Calculated properties

Experiment gives C7H6ClNO2 (P-1) at ambient pressure a volume of 10.99 Å³/atom (293 K, diffraction). According to HSE06+D3, C7H6ClNO2 (P-1) (at 1.5 GPa) has a mean atomic volume of 9.6 Å3/atom.

At the hybrid DFT (HSE06) level, CsHgCoH6 (P312) (P = 3 GPa) shows a lattice parameter along the a axis of 4.708 Å, a lattice parameter c of 6.009 Å, a density of 5.737 g/cm³, a mean nearest-neighbour distance of 1.718 Å and an average distance from the Hg site to its 6 nearest neighbors of 2.031 Å.

At the vdW-DF2 level, CaMg3Ti4N8 (P1) (remark: doubtful: it includes the strain energy of another functional's geometry) shows an E_form of -1.50 eV per atom.

According to PBEsol+DMFT, delafossite CuAlO2 (R-3m) has a largest screened d-shell local moment in the paramagnetic phase of 0.003 μ_B and a maximum equal-time d-shell moment of 0.364 μ_B.

According to DFT (LDA), CrVZrN3 (P3m1) has a D(E) averaged from about 0.2 eV below to about 0.2 eV above EF of 0.566 states/eV per atom, an electron spin polarization in an energy window around EF of 5.91 % and a maximum site-projected spin moment of 1.858 μ_B.

At the MS1 level, TiNb2Mn3 (P4/mmm) (remark: doubtful: it includes the strain energy of another functional's geometry) shows an E_form of -0.25 eV per atom.

According to DFT-PBEsol, CdSc2SnO6 (R3) has an onset energy of strong light absorption (abs. coeff. 10/μm) of 3.853 eV, a reflectance at 589 nm of 15.58 %, a refractive index at a wavelength of 589 nm of 2.304, a k at 589 nm of 0.000, a refractive index at a wavelength of 193 nm of 2.006 and a k at 193 nm of 1.388.

At the PET-OMat-S (machine-learned potential) level, Rh5MgAl4 (P4/mmm) shows a K0 of 168 GPa.

At the DFT (r2SCAN) level, Sr3RuSe6 (R-3c) shows a mean atomic volume of 25.5 Å3/atom.

At the DFT (LDA) level, AsSb5 (Cm) (-2.4% biaxial (001) strain at constant perpendicular cell length) shows a D(E) averaged from about 0.2 eV below to about 0.2 eV above EF of 0.147 states/eV per atom.

According to DFT (r2SCAN), C6H7NO3 (P21/m) has an electron effective mass m* of 2.95 m₀.

At the TPSS level, La2Ni4ZnGa3 (P-4m2) (uniaxial strain ∥ [110]: +2.4%) shows a D(E) averaged from about 0.2 eV below to about 0.2 eV above EF of 0.779 states/eV per atom.

At the MACE-MPA-0 (machine-learned potential) level, Cu4CrTe3Se (Cm) shows an E_form of -0.10 eV per atom.

At the DFT-PBEsol level, MnCo2Pt8 (C2/m) shows a D(E) averaged from about 0.4 eV below to about 0.4 eV above EF of 1.148 states/eV per atom, an electron spin polarization in an energy window around EF of -16.24 % and a maximum site-projected spin moment of 3.537 μ_B.

At the DFT (r2SCAN) level, Pt2NiAl3 (P-4m2) (at 16 GPa) shows a mean atomic volume of 15.1 Å3/atom.

At the DFT (r2SCAN) level, Sc3PBi2 (P-3m1) shows a density of 6.713 g/cm³, a mean nearest-neighbour distance of 2.841 Å, a lattice parameter along the a axis of 4.031 Å, a lattice parameter c of 10.26 Å and an average distance from the Sc site to its 6 nearest neighbors of 2.894 Å.